| formula | space group | measured | theory | result |
|---|---|---|---|---|
| YAgO2 | No. 14 | - | r2SCAN | percentage of the positive CTE contribution offset by negative-Grüneisen modes at 300 K (r2SCAN) 13 %; fully quasi-harmonic mean linear thermal expansivity at T = 300 K computed with r2SCAN 6.6 ppm/°C |
| behierite (tantalum orthoborate) | - | - | r2SCAN | percentage of the positive CTE contribution offset by negative-Grüneisen modes at 300 K (r2SCAN) 5 %; minimum principal CTE α_min at 300 K (r2SCAN) 2.9 ppm/°C; largest principal thermal expansion coefficient at 300 K calculated with r2SCAN 3.2 ppm/°C |
| K4ZnSeS2 | P-1 | - | r2SCAN | percentage of the positive CTE contribution offset by negative-Grüneisen modes at 300 K (r2SCAN) 3 % |
| hafnium(IV) silicate | No. 141 | linear thermal expansion coefficient 3.6 10⁻⁶/K (298 to 1573 K, XRD) | r2SCAN | percentage of the positive CTE contribution offset by negative-Grüneisen modes at 300 K (r2SCAN) 15 %; fully quasi-harmonic mean linear thermal expansivity at T = 300 K computed with r2SCAN 2.8 ppm/°C |
| Dy5Mg24 | No. 217 | - | r2SCAN | percentage of the positive CTE contribution offset by negative-Grüneisen modes at 300 K (r2SCAN) 0.00 %; fully quasi-harmonic mean linear thermal expansivity at T = 300 K computed with r2SCAN 19.0 ppm/°C; E·⟨α_L⟩² (⟨α_L⟩ from r2SCAN at T = 300 K) 18.5 J/(m³ K²) |
| lanthanum orthotantalate | No. 13 | LaTaO4 (layered perovskite): linear thermal expansion coefficient 5.33 10⁻⁶/K (dilatometry) | r2SCAN | percentage of the positive CTE contribution offset by negative-Grüneisen modes at 300 K (r2SCAN) 0.00 %; fully quasi-harmonic mean linear thermal expansivity at T = 300 K computed with r2SCAN 7.7 ppm/°C; largest principal thermal expansion coefficient at 300 K calculated with r2SCAN 12.3 ppm/°C; minimum principal CTE α_min at 300 K (r2SCAN) -0.4 ppm/°C; coefficient of linear thermal expansion α along the lowest-expansion axis (300 K, r²SCAN) -0.4 ppm/°C |
| 3R-copper(I) aluminate | - | linear thermal expansion coefficient 11.2 10⁻⁶/K (delafossite, along a, 298 to 1273 K) | r2SCAN | percentage of the positive CTE contribution offset by negative-Grüneisen modes at 300 K (r2SCAN) 0.00 %; fully quasi-harmonic mean linear thermal expansivity at T = 300 K computed with r2SCAN 6.6 ppm/°C |
| B2 ScCo | - | - | r2SCAN | percentage of the positive CTE contribution offset by negative-Grüneisen modes at 300 K (r2SCAN) 0.00 %; fully quasi-harmonic mean linear thermal expansivity at T = 300 K computed with r2SCAN 11.7 ppm/°C; r2SCAN-estimated thermal pressure coefficient αK_T at high temperature 3.50 MPa/K |
| CaHgO2 | No. 166 | - | r2SCAN | percentage of the positive CTE contribution offset by negative-Grüneisen modes at 300 K (r2SCAN) 4 %; fully quasi-harmonic mean linear thermal expansivity at T = 300 K computed with r2SCAN 9.3 ppm/°C |
| AlRhO3 | R3m | - | r2SCAN | percentage of the positive CTE contribution offset by negative-Grüneisen modes at 300 K (r2SCAN) 0.00 %; fully quasi-harmonic mean linear thermal expansivity at T = 300 K computed with r2SCAN 4.8 ppm/°C |
| BeGaBO4 | No. 148 | - | r2SCAN | percentage of the positive CTE contribution offset by negative-Grüneisen modes at 300 K (r2SCAN) 17 %; fully quasi-harmonic mean linear thermal expansivity at T = 300 K computed with r2SCAN 2.8 ppm/°C |
| Mn2GaCr3Se8 | No. 166 | - | r2SCAN | percentage of the positive CTE contribution offset by negative-Grüneisen modes at 300 K (r2SCAN) 4 %; fully quasi-harmonic mean linear thermal expansivity at T = 300 K computed with r2SCAN 9.0 ppm/°C |
| Rb3KLi2Fe2F12 | No. 160 | - | r2SCAN | percentage of the positive CTE contribution offset by negative-Grüneisen modes at 300 K (r2SCAN) 0.00 % |
| FeAlN2 | No. 115 | - | r2SCAN | percentage of the positive CTE contribution offset by negative-Grüneisen modes at 300 K (r2SCAN) 25 % |
| CaWN2 | P21/m | - | r2SCAN | percentage of the positive CTE contribution offset by negative-Grüneisen modes at 300 K (r2SCAN) 0.00 %; fully quasi-harmonic mean linear thermal expansivity at T = 300 K computed with r2SCAN 7.5 ppm/°C |
| K3Na3Bi2 | No. 129 | - | r²SCAN+rVV10 | percentage of the positive CTE contribution offset by negative-Grüneisen modes at 300 K (r2SCAN) 0.00 %; adiabatic compression heating coefficient at 300 K calculated with r²SCAN including dispersion 26.3 K/GPa |
| Li3Ag2F4 | No. 156 | - | r2SCAN | percentage of the positive CTE contribution offset by negative-Grüneisen modes at 300 K (r2SCAN) 2 %; fully quasi-harmonic mean linear thermal expansivity at T = 300 K computed with r2SCAN 25.4 ppm/°C |
| Y2WO6 | P2/c | - | r2SCAN | percentage of the positive CTE contribution offset by negative-Grüneisen modes at 300 K (r2SCAN) 0.00 %; fully quasi-harmonic mean linear thermal expansivity at T = 300 K computed with r2SCAN 7.6 ppm/°C |
| LuCOB | No. 8 | - | r2SCAN | percentage of the positive CTE contribution offset by negative-Grüneisen modes at 300 K (r2SCAN) 3 %; fully quasi-harmonic mean linear thermal expansivity at T = 300 K computed with r2SCAN 8.6 ppm/°C; r2SCAN mismatch in average coefficient of linear thermal expansion at 300 K against a target of 17 × 10⁻⁶/K 8.7 ppm/°C |
| MnCu3 | No. 221 | - | r2SCAN | percentage of the positive CTE contribution offset by negative-Grüneisen modes at 300 K (r2SCAN) 0.00 %; fully quasi-harmonic mean linear thermal expansivity at T = 300 K computed with r2SCAN 17.4 ppm/°C; thermally induced film stress on silicon per unit temperature difference (from the r2SCAN expansion coefficient) 2.78 MPa/K |
| GaRuO4 | No. 14 | - | r2SCAN | percentage of the positive CTE contribution offset by negative-Grüneisen modes at 300 K (r2SCAN) 3 %; fully quasi-harmonic mean linear thermal expansivity at T = 300 K computed with r2SCAN 5.4 ppm/°C |